Simulation summary

A zinc-on-aluminum substitution (Zn_Al) in rhombohedral lanthanum aluminate (space group R-3c, No. 167) (site fraction 1/14) was studied in PBEsol, where its calculated largest gap near EF equals 3.874 eV and its calculated energy separation between the highest filled and lowest empty states equals 0.000 eV. Experimentally, undoped LaAlO3 (R-3c) has a band gap of 5.6 eV (single crystal, optical measurement). Within HISS, a (100)-oriented AgPd2Sc2 surface (space group P4/mbm, No. 127) (thickness t = 11.0 Å) is found to have a work function φ of 3.6 eV. a (110)-oriented CdKO2Rb surface (space group I4mm, No. 107) (thickness t = 5.6 Å) was studied in WC, where its calculated energy gap equals 1.9 eV. Within PBEsol, CdMgSTe (space group Pmm2, No. 25) is found to have a calculated largest gap near EF of 1.086 eV and a calculated energy separation between the highest filled and lowest empty states of 1.086 eV.